First-principles data

compound & symmetry & system & method & remark & highest spin moment of any atom [μ_B] & measured \\
\hline
tetragonal LaGdV2O8 & I-4m2 & - & DFT (PBE) & - & 6.845 & - \\
cubic Ba2GaVO6 & Fm-3m & - & PBE+U & - & 0.000 & - \\
monoclinic SbFeO2F2 & C2/c & - & LAK & - & 4.206 & - \\
SrPbCrNbO6 & F-43m & - & PBE+U & - & 2.619 & - \\
tetragonal ordered MnSn1.5Ge0.5 & I41/amd & - & DFT (PBE) & - & 3.580 & - \\
AgMnPO4 & P-1 & - & PBE+U & - & 4.640 & - \\
hexagonal Ba3Re2MnO9 & P63/mmc & - & DFT (r2SCAN) & - & 4.440 & - \\
hexagonal Ba3Mo2MnO9 & P63/mmc & - & DFT (r2SCAN) & - & 4.480 & - \\
MnTe & I-4m2 & at 6 GPa & hybrid DFT (HSE06) & - & 4.298 & MnTe (NiAs type, P63/mmc) at ambient pressure: ordered moment 5 μB (for Mn) \\
spinel CdCr2S4 & - & antiferromagnetic order between adjacent (001) planes & PBEsol+U & - & 2.993 & CdCr2S4 (normal cubic spinel, Fd-3m): ordered moment 3 μB (single crystal, for Cr, 2 K, SQUID magnetometry) \\
monoclinic HfVS4 & C2/m & ferromagnetic & HSEsol & - & 1.003 & - \\
monoclinic Ba2MnOF6 & Cc & - & DFT (r2SCAN) & - & 2.810 & - \\
hexagonal MnS & P63/mmc & - & DFT (r2SCAN) & not the ground state & 4.486 & MnS (α, Fm-3m): ordered moment 5 μB (for Mn, 4.2 K) \\
monoclinic RbFeTe2 & C2/c & - & DFT (PBE) & - & 2.931 & - \\
VS2 & - & isolated sheet & DFT (PBE) & - & 0.933 & - \\
Ba2SrIrO6 & Fm-3m & - & LAK & - & 1.790 & - \\